With PET-OMat-S (machine-learned potential), we obtain for WCrNb2Ta2N6 [P-6, #174] a ΔE_f of -0.8 eV/atom. With PBE, we obtain for PdPtNi2 [C2/m, #12] (biaxial ε_∥ = -3%, (001) plane) a N(E) within ~0.2 eV of E_F of 1.389 states/eV per atom, a mean magnitude of the group velocity on the Fermi surface of 2.715 10⁵ m/s, a spin polarisation of the electronic states near the Fermi level of -64.20 % and a maximum atom-resolved spin moment of 0.792 Bohr magnetons. With r²SCAN, we obtain for Al3YLa2O9 [P-3m1, #164] a calculated band gap E_g of 3.8 eV. With PBE, we obtain for CaZnAsI [R3m] an elastic stiffness constant C11 of 76.74 GPa, an elastic stiffness constant C12 of 19.09 GPa, an elastic stiffness constant C13 of 0.05 GPa, an elastic stiffness constant C33 of 3.32 GPa and an elastic stiffness constant C44 of 0.05 GPa. Calculations on GeSi3O8 [P2/m] (+3% uniaxial strain along [100], other dimensions held) with PBEsol (remark: doubtful) yield an E(ε) − E(0) of 7.957 meV/atom. Calculations on WTiC2 [R-3m] with LDA yield a N(E) within ~0.2 eV of E_F of 0.309 states/eV per atom and a mean magnitude of the group velocity on the Fermi surface of 6.054 10⁵ m/s. With revPBE, we obtain for zinc-blende gallium antimonide [F-43m, #216] (biaxial ε_∥ = +0.8%, (110) plane) an E(ε) − E(0) of 0.825 meV/atom. With r2SCAN+D4, we obtain for rhombohedral Sb2Se3 [R-3m] a volume per atom of 27 Å3/atom. In experiments on Sb2Se3 (Pnma), the volume is 27.09 Å³/atom (diffraction).